Computed values

L12 ZrIr3 (space group Pm-3m)
functional: PBEsol
volume: 15.2 Å³ per atom
expt.: volume 15.29 Å³/atom (diffraction)

Cd3HgO4 (space group Pm-3m)
functional: revPBE
volume: 14.3 Å³ per atom

monoclinic Sr₃Ge₂As₄ (space group P2₁/c), -2% isotropic strain within the (001) plane
functional: PET-MAD-S 1.6 (machine-learned potential)
volume: 26.9 Å³ per atom
expt.: unstrained Sr3Ge2As4 (P21/c): volume 27.21 Å³/atom (diffraction)

FeNi2Cu (space group R3m)
functional: PBEsol
volume: 10.8 Å³ per atom

monoclinic ordered WS₁.₅Se₀.₅ (space group Cm)
functional: GFN1-xTB (tight binding)
volume: 17.3 Å³ per atom

tetragonal Ge₂Si (space group I4/mmm)
functional: PET-OMAD-S (machine-learned potential)
volume: 17.1 Å³ per atom

Pd5Cu2 (space group C2/m)
functional: MEAM (force field)
volume: 13.7 Å³ per atom

monoclinic Ge₂Sb₂Te₅ (space group Cm), ε_[010] = +2.4%, uniaxial
functional: PBEsol
volume: 30.5 Å³ per atom

tetragonal GaBSb₂ (space group P-4m2)
functional: r2SCAN
volume: 23.1 Å³ per atom

trigonal ordered Si₀.₅Ge₀.₂₅Sn₀.₂₅ (space group P3m1), +1% isotropic strain within the (0001) plane
functional: SevenNet-0 (machine-learned potential)
volume: 24.8 Å³ per atom

B2 ScCu (space group Pm-3m)
functional: PBE
volume: 17.3 Å³ per atom
expt.: volume 17.26 Å³/atom (diffraction)

hexagonal ordered Si₀.₂₅Ge₀.₇₅ (space group P-6m2), ε_[1-100] = -1%, uniaxial
functional: MACE-MPA-0 (machine-learned potential)
volume: 22.6 Å³ per atom

monoclinic W₃VGeSi₇ (space group Cm)
functional: r2SCAN
volume: 13.4 Å³ per atom

monoclinic YMn₂O₄ (space group C2/c), +2% isotropic strain within the (001) plane
functional: PBE
remark: not the ground state
volume: 13.4 Å³ per atom

monoclinic Ga₃AlP₂As₂ (space group Cm)
functional: PBEsol
volume: 21.4 Å³ per atom

monoclinic Na₆ZnSn₂ (space group C2/m)
functional: r2SCAN
volume: 27.9 Å³ per atom
expt.: volume 28.26 Å³/atom (293 K, diffraction)